Simulation summary

## As₂BaCu₂ (P4/mmm, no. 123), in the BaPd₂As₂ lattice
DFT (r2SCAN) results
remark: without LO-TO splitting
ω_max(Γ): 175 cm⁻¹

## HgSe₂Zn (Cm, no. 8)
Stillinger-Weber (force field) results
remark: without LO-TO splitting
ω_max(Γ): 313 cm⁻¹

## Cu₆S₈TaV (P4̄m2, no. 115)
DFT (r2SCAN) results
remark: without LO-TO splitting
ω_max(Γ): 455 cm⁻¹

## AlCuNi₂ (P4/mmm, no. 123)
DFT-PBEsol results
remark: without LO-TO splitting
ω_max(Γ): 331 cm⁻¹

## AuNaORb₂ (P4/mmm, no. 123)
DFT-PBEsol results
remark: without LO-TO splitting
ω_max(Γ): 414 cm⁻¹

## AlGaNa₂Te₄ (I4̄2m, no. 121)
r2SCAN+D3(BJ)-ATM results
remark: without LO-TO splitting
ω_max(Γ): 322 cm⁻¹

## H₂NNa (P4̄2₁m, no. 113)
r2SCAN+D3(BJ) results
remark: without LO-TO splitting
ω_max(Γ): 3391 cm⁻¹
observed: H2NNa (Fddd): highest zone-centre phonon 3258 cm⁻¹ (powder, 295 K, Raman spectroscopy)

## CCu₂Ti₂ (R3̄m, no. 166)
DFT-PBEsol results
remark: without LO-TO splitting
ω_max(Γ): 689 cm⁻¹

## TiTa2Mn (P4/mmm)
HISS+SOC results
remark: without LO-TO splitting
ω_max(Γ): 298 cm⁻¹

## Cu₂Sn₂Sr (C2/m, no. 12), under uniaxial strain of -1% in the [001] direction
DFT-PBEsol results
remark: without LO-TO splitting
ω_max(Γ): 213 cm⁻¹

## Cs₂F₆NaZn (Fm3̄m, no. 225), under 16 GPa
SevenNet-l3i5 (machine-learned potential) results
remark: without LO-TO splitting
ω_max(Γ): 512 cm⁻¹

## GaLuSe₂ (R3̄m, no. 166)
DFT (r2SCAN) results
remark: without LO-TO splitting
ω_max(Γ): 165 cm⁻¹